DFT results

At the r2SCAN level, D024 HfPd3 (P63/mmc) shows a mean atomic volume of 15.8 Å3/atom. In the lab, HfPd3 (P63/mmc) shows a volume of 15.57 Å³/atom (diffraction). According to r2SCAN, Li2Th2Co15 (R-3m) has a maximum atomic magnetic moment μ_max of 1.82 Bohr magnetons, a μ_0M_s of 1.09 T, an abs((N_↑ − N_↓)/(N_↑ + N_↓)) at EF of 66 % and an energy gain of the FM state over the most stable alternative spin configuration of 163.7 meV per magnetic atom. According to r²SCAN+U+rVV10, Cl6K2MnNi (P21/c, No. 14) has a formation energy of -1.71 eV atom⁻¹. At the r²SCAN+D4 level, Ag2CO3 (P1) shows a ρ of 6.07 g/cm3 and an energy relative to competing phases of 31 meV per atom. As measured, Ag2CO3 (P21/m) has a density of 6077 kg/m³ (298 K). At the r2SCAN level, MgAlSe2Br (P3m1) shows an ion-clamped dielectric constant (r²SCAN) of 4.49. According to PBE, Ir3LaSi2 (Imma, No. 74) has a computed band gap Eg of 0.00 eV. At the r2SCAN level, Cu4Hf3O8 (R-3m, No. 166) shows a magnetization M of 0.00 Bohr magnetons per atom. At the r2SCAN level, Cs3Co2(ClO4)Cl6 (Cmm2) (remark: the magnetic order is undecided) shows a maximum atomic magnetic moment μ_max of 2.59 Bohr magnetons, a μ_0M_s of 0.17 T and an energy gain of the FM state over the most stable alternative spin configuration of 0.0 meV per magnetic atom. At the r²SCAN+rVV10 level, H3KMn (P63/mmc, No. 194) shows a magnetization M of 0.00 Bohr magnetons per atom. According to r²SCAN+rVV10, SmBiS (P4/nmm) has a ρ of 7.69 g/cm3, an energy relative to competing phases of 139 meV per atom and a DOS(EF) of 0.38 per eV per atom. According to r2SCAN, AlIr2Mn (R-3m, No. 166) has a maximum atomic magnetic moment μ_max of 3.74 Bohr magnetons, a μ_0M_s of 0.00 T, an abs((N_↑ − N_↓)/(N_↑ + N_↓)) at EF of 0.0 % and an energy gain of the FM state over the most stable alternative spin configuration of -71 meV per magnetic atom. According to r²SCAN+rVV10, HO2Rh (P212121, No. 19) (no spin) has a ρ of 6.95 g/cm3 and an atomisation energy per atom of 4.53 eV atom⁻¹. According to r2SCAN, GeLi8O6 (P63cm, No. 185) has a mean atomic volume of 9.2 Å3/atom. Experiment gives it a volume of 9.37 Å³/atom (diffraction). According to PBEsol+DMFT at 600 K, paramagnetic, Cd2FeO4 (P21/c) (double counting: following, kelvin: 600) has a computed energy gap of the paramagnetic state from dynamical mean-field theory of 1.2 eV, a largest persistent on-site moment along one axis in the paramagnetic DMFT solution of 3.9 Bohr magnetons and a largest DMFT instantaneous local moment m_inst along the spin quantisation axis of 4.01 Bohr magnetons. According to PBE force theorem, mean field, CrSbS3 (Pnma) (transition: Curie) has a Curie temperature TC in the mean-field approximation (force theorem) of 111 K. According to r²SCAN+U, Fe3O6V (R-3, No. 148) has a ρ of 5.15 g/cm3 and an energy relative to competing phases of 0 meV per atom. According to r²SCAN+rVV10, Cs2PbSn (Pnn2, No. 34) has a computed band gap Eg of 1.07 eV. According to r²SCAN+rVV10, TmVTeO6 (P-421m) has a modulus of rigidity (G) of 32 GPa and an E-modulus of 86 GPa. According to r²SCAN+U, F6NaV2 (Pmn21, No. 31) has a maximum atomic magnetic moment μ_max of 2.11 Bohr magnetons, a μ_0M_s of 0.51 T and an energy gain of the FM state over the most stable alternative spin configuration of 8 meV per magnetic atom. According to r2SCAN, LuB3C3 (Pm-3n) has a mean atomic volume of 7.8 Å3/atom. At the r2SCAN level, TmHf4Ni5 (Cmmm) shows a mean atomic volume of 16.3 Å3/atom. At the PBE level, rock-salt NSc (Fm-3m, No. 225) shows a bulk modulus B0 of 200 GPa. As measured, NSc (Fm-3m) has a bulk modulus of 221 GPa (powder, synchrotron XRD in a diamond anvil cell to 53.9 GPa). According to r²SCAN+rVV10, Cs2O3Sn2 (R-3m, No. 166) has a ρ of 5.16 g/cm3, an energy relative to competing phases of 16 meV per atom and an atomisation energy per atom of 4.05 eV atom⁻¹. When Cs2O3Sn2 (orthorhombic, Pnma) is measured, the density is 4.84 g/cm³. At the r²SCAN+D4 level, C3H3S2Br (Cmcm) shows a magnetization M of 0.00 Bohr magnetons per atom. At the r²SCAN+U level, tapiolite FeO6Ta2 shows a formation energy of -2.87 eV atom⁻¹. According to r2SCAN, AgCs2CuO2 (Imm2, No. 44) has a ρ of 5.04 g/cm3 and an atomisation energy per atom of 3.27 eV atom⁻¹. At the r2SCAN level, KMnO4 (Pnma, No. 62) shows a magnetization M of 0.00 Bohr magnetons per atom. At the r2SCAN level, BaCu3O4 (Cmmm, No. 65) shows a degree of spin polarisation of a current flowing in the best direction of 0.0 %, a maximum altermagnetic spin splitting of 0.00 eV and a mean altermagnetic spin-splitting energy ⟨ΔE⟩ of 0.000 eV. At the r2SCAN level, La2WN2 (P4/nmm) shows a bulk modulus B0 of 143 GPa. According to r²SCAN+rVV10, Co2Se2ICl (Pmm2) has a formation energy of -0.41 eV atom⁻¹. According to r2SCAN, MnN2Ti (P63mc, No. 186) has a mean atomic volume of 10.7 Å3/atom. At the r2SCAN level, Be2H5Na (P321, No. 150) shows a mean atomic volume of 9.4 Å3/atom.